compound  space group  system  method  volume [Å³ per atom]  experimental value
trigonal CoCu  P-3m1  -  HSE06  12.4  -
orthorhombic C13H6F3I2N  P212121  at 2 GPa  HSE06+D3  12.2  C13H6F3I2N (P212121) at ambient pressure: volume = 13.91 Å³/atom (120 K, diffraction)
trigonal In4Al2N3As3  P3m1  at 6 GPa  PBEsol  18.3  -
Zr2PtNiSi4  Cmc21  Cmc21 order with 100% unlike pairs  PBEsol  15.5  -
orthorhombic Zn2GaMg  Pmma  -  MACE-MPA-0 (machine-learned potential)  17.2  -
monoclinic ordered Cs2Cd0.5Zn0.5Ge  C2/m  under biaxial strain of +3% in the (001) plane  r²SCAN  41.5  -
orthorhombic Li2HgGeS2Se2  Fmm2  under biaxial strain of -2% in the (001) plane  CHGNet 0.3.0 (machine-learned potential)  24.0  -
rhombohedral MoZrNbN2  R3m  -  r²SCAN  12.6  -
orthorhombic Hf2SiNi4Ge4  Immm  -  PBEsol  14.6  -
trigonal Co6NiTi2Si2  P3m1  -  r²SCAN  11.5  -
C6H5NO3  P21/m  at 4 GPa  r2SCAN+D3(BJ)  8.2  C6H5NO3 (P21/m) at ambient pressure: volume = 9.91 Å³/atom (125 K, diffraction)
monoclinic ordered Cs0.5Rb0.5NaCdO2  C2  under biaxial strain of +2.4% in the (001) plane  PET-OMat-S (machine-learned potential)  20.0  -
monoclinic YSc6InN8  C2/m  under biaxial strain of +3% in the (001) plane  PBEsol  12.3  -
trigonal SrCuTeO6  P-31m  -  BEEF-vdW  14.9  -
rhombohedral TaSnSi4CGe5  R3  -  PBEsol  19.0  -
monoclinic HfZr2VN4  Cm  uniaxial strain ε = -1.5% along [100]  r²SCAN  11.2  -